DFT results

Q: What does r²SCAN give for a neutral H interstitial defect in Al$_{2}$CTe (R3m, No. 160) (28-atom supercell, referenced to the pure elements) (remark: doubtful: it includes the strain energy of another functional's geometry)?
A: The energy of formation is 0.15 eV.

Q: What does r²SCAN give for the (010) surface of PdNiSi2 (Pmn21) (16.1 Å film)?
A: The DOS near E$_{F}$ (about ±0.2 eV) is 0.378 states/eV per atom.

Q: What does PW91 give for a (100) slab of HfO$_{4}$Ti (C2/m, No. 12) (d$_{slab}$ = 15.0 Å)?
A: The ionisation energy is 6.06 eV.

Q: What does HSEsol give for Cl substituting for O (3-fold site) in γ-HMnO2 (P21/c) (1 in 16) (remark: doubtful)?
A: The calculated width of the largest electronic gap close to E$_{F}$ is 0.742 eV.

Task: estimate the GGA-PBEsol result for alpha-cristobalite O$_{2}$Si.
Answer: a 5.014 angstrom and c-axis lattice parameter 6.976 angstrom
Experiment gives it a = 4.973, c = 6.95 Å (low-cristobalite, X-ray diffraction).

Task: estimate the GGA-PBE result for a (11-20) slab of AlAs$_{3}$Ga$_{2}$ (P3m1, No. 156) (d$_{slab}$ = 8.1 Å).
Answer: electron affinity (EA) 3.99 eV

Q: What does r²SCAN give for the (100) surface of CuBiOTe (P4/nmm) (4.0 Å film) (remark: doubtful: it includes the strain energy of another functional's geometry)?
A: The surface energy per unit area is 0.35 J/m².

Q: What does GGA-PBE give for AuBiK$_{2}$ (Cmcm, No. 63)?
A: The atomic volume is 36.9 Å³ per atom.

Task: estimate the r²SCAN result for Cl replacing Te (next to 3 In and 3 Sb) in a sheet of InSbTe$_{3}$ (substitution level 1/12) (remark: doubtful: it includes the strain energy of another functional's geometry).
Answer: ΔE$_{sub}$ -0.99 eV

Task: estimate the SevenNet-0 (machine-learned potential) result for Zn replacing Ga in As$_{4}$Ga$_{3}$In (P-43m, No. 215) (substitution level 1/12).
Answer: ΔE$_{sub}$ 0.17 eV

Q: What does GGA-PBE give for the (11-20) surface of RbScO2 (P63/mmc) (4.9 Å film)?
A: The ⟨d$_{NN}$⟩ is 2.204 angstrom, the geometric slab thickness excluding atomic radii is 4.795 angstrom and the smallest interatomic separation is 1.995 angstrom.

Q: What does HSE06@PBE give for a 2D sheet of orthorhombic Bi$_{2}$Se$_{3}$ (layer number N = 1)?
A: The calculated smallest direct gap is 1.738 eV.
In experiments on Bi2Se3 (tetradymite-type layered, R-3m), the optical gap is 0.63 eV (few layers, film, 3 layers, optical absorption).

Task: estimate the LDA result for cubic O$_{3}$SrTi (Pm-3m, No. 221).
Answer: atomic volume 11.5 Å³ per atom
Experimentally, it has a volume of 11.85 Å³/atom (diffraction).

Q: What does optB88-vdW give for a sheet of 2H-WS2 (P63/mmc) (4 layers)?
A: The electron affinity (EA) is 4.21 eV.
Experiment gives WS2 (R3m) an electron affinity of 3.62 eV (film, 1 layer, inverse photoemission with UPS).

Task: estimate the r²SCAN result for a (100) slab of Al$_{3}$As$_{3}$Ga$_{2}$P$_{2}$ (Imm2, No. 44) (d$_{slab}$ = 8.0 Å) (remark: doubtful: it includes the strain energy of another functional's geometry).
Answer: surface energy per unit area 0.86 J/m²

Task: estimate the PBE+D3(BJ) result for InGaSe2 (R3m).
Answer: wavenumber of the lowest-lying optical phonon at the Brillouin zone centre (negative if imaginary) 46.31 cm⁻¹